* rutile-type SiO$_2$: HSE06@PBE calculated largest eigenvalue gap in the neighborhood of the Fermi level 7.160 eV, calculated energy gap between occupied and unoccupied states 7.160 eV; vs expt.: optical gap = 8.75 eV (single crystal, 290 K, optical absorption threshold)
* W2SeTe3 [P3m1], neutral Se vacancy, 24-atom cell, from the pure elements: MACE-MPA-0 (machine-learned potential) (remark: doubtful: it includes the strain energy of another functional's geometry) energy of formation 2.95 eV
* MgZn2Te3 [Imm2], (100) surface, 8.7 Å film: DFT-r2SCAN calculated band-gap energy 2.61 eV
* beta-Si$_3$N$_4$, (0001) surface, 7.3 Å film: DFT-PBEsol calculated minimum direct band gap 1.757 eV; vs expt.: bulk Si3N4 (γ, spinel, Fd-3m): band gap = 5.05 eV
* wurtzite ZnS [P6$_3$mc, hexagonal], (11$\bar{2}$0) surface, 7.6 Å film: HSE06@PBE calculated minimum direct band gap 3.937 eV; vs expt.: bulk ZnS (2H, P63mc): band gap = 3.91 eV (2 K, gap at Gamma)
* 2H-BaMnO$_3$ [P6$_3$/mmc, hexagonal]: DFT-PBEsol V/N 13.4 Å^3/atom; vs expt.: volume = 13.54 Å³/atom (diffraction)
* Bi$_2$S$_3$, 2D form: DFT-r2SCAN calculated largest eigenvalue gap in the neighborhood of the Fermi level 1.844 eV, calculated energy gap between occupied and unoccupied states 1.844 eV
* anti-NiAs-type RhB, neutral point defect $\mathrm{V_{Rh}}$, 32-atom cell, B-rich: PET-OMat-S (machine-learned potential) energy of formation 1.87 eV
* TaMoN$_2$ [P$\bar{6}$m2, hexagonal], point defect $\mathrm{Nb_{Ta}}$, 1 in 9: revPBE density of states within about 0.4 eV of the Fermi energy 0.428 states/eV per atom
* Y$_2$Ni$_2$SiTe [R3m, rhombohedral]: DFT (LDA) length of lattice vector a 4.288 Å, cell length c 21.30 Å, density ρ 6.624 g/cc, average nearest-neighbor distance 2.558 Å, shortest interatomic contact 2.448 Å
* MgSiO$_3$ [C2/m, monoclinic], (1 0 0) surface, 6.3 Å film: DFT-PBE electron affinity (EA) 2.90 eV
* ordered W$_{0.5}$Mo$_{0.5}$Te$_2$ [Pm, monoclinic]: PBE+D3(BJ) density of states within about 0.4 eV of the Fermi energy 0.334 states/eV per atom
* ordered Ga$_{0.5}$Al$_{0.5}$P [P3m1, trigonal], (11$\bar{2}$0) surface, 9.6 Å film: HSE06+D3(BJ) electron affinity (EA) 3.70 eV
* TaWSe4 [C2/m], sheet, 2 layers: DFT (LDA) density of states within about 0.2 eV of the Fermi energy 0.551 states/eV per atom
* CoPdSi$_2$ [P2$_1$, monoclinic], (1 0 0) surface, 4.6 Å film: DFT-r2SCAN (remark: doubtful: it includes the strain energy of another functional's geometry) E$_{surf}$ 1.00 J/m²
* TiWO5 [Pmc21], Ta substituting for Ti, 1 in 4: DFT-PBEsol length of lattice vector a 3.486 Å, b-axis length 5.546 Å, cell length c 11.82 Å, mean dopant–neighbour distance over the 5 closest atoms 1.933 Å, atomic volume change ΔΩ/Ω$_0$ 2.013 %